First-principles data

crystal & space group & system & experimental value & theory & remark & result \\
\hline
MgNi4Ga3 & R-3m & - & - & r²SCAN+rVV10 & - & density of states within about 0.2 eV of the Fermi level 0.423 states/eV per atom \\
Sc2Cu2Sn & P4/mbm & - & - & GGA-PBEsol & - & computed band gap 0.0 eV \\
Y2V2CSi2 & C2/m & - & - & GGA-PBEsol & - & formation energy -0.7 eV per atom \\
TiSiC2 & P6_3mc & - & - & LDA & - & volume 11 Å³ per atom \\
NaTiHfTe4 & Cm & - & - & OFR2 & doubtful: it includes the strain energy of another functional's geometry & formation energy -0.9 eV per atom \\
Mo4W5 & C2/m & - & - & r²SCAN & - & mean distance from the Mo site to its 8 nearest neighbours 2.740 Å \\
Ba3FeNb2O9 & P-3m1 & - & - & PET-OMat-S (machine-learned potential) & - & elastic constant C44 43.10 GPa; Poisson's ratio (Hill average) 0.291; longitudinal speed of sound in a polycrystal 5.487 km/s; transverse speed of sound in a polycrystal 2.977 km/s; elastic Debye temperature 406.5 K \\
ordered Cs0.75Na0.25Se & Immm & - & - & HSE & - & computed band gap 1.5 eV \\
YRu3Si2 & P6/mmm & +2% (10-10) biaxial strain & - & GGA-PBEsol & - & density of states within about 0.2 eV of the Fermi level 0.971 states/eV per atom; energy relative to the unstrained cell 12.18 meV/atom; mean in-plane stress, positive in tension 5.976 GPa \\
Ca2TiSnPN3 & Pm & -1.2% (001) biaxial strain & - & BLYP & - & density of states within about 0.2 eV of the Fermi level 0.056 states/eV per atom \\
KO & Cmce & uniaxially strained by +1.5% along [100] & unstrained KO (Cmce): volume = 19.10 Å³/atom (diffraction) & HSE & - & volume 19 Å³ per atom \\
SmScSi & I4/mmm & - & - & GGA-PBEsol & - & formation energy -0.6 eV per atom \\